At the MN12-SX level, ordered ZnSe0.8Te0.2 (R3m) shows a theoretical band gap of 1.39 eV. At the MVS level, Ge4RuP4 (P1) (-2.25% uniaxial strain along [100]) shows a theoretical band gap of 1.38 eV. At the DFT (PBEsol) level, Zn4S2SeTe (P4/mmm) shows a density of states within about 0.2 eV of the Fermi level of 0.274 states/eV per atom. As measured, Li2CdGeS4 (Pmn21) has a volume of 21.10 Å³/atom (296 K, diffraction). At the r2SCAN meta-GGA level, Li2CdGeS4 (I-42m) shows a volume of 21.1 Å³ per atom.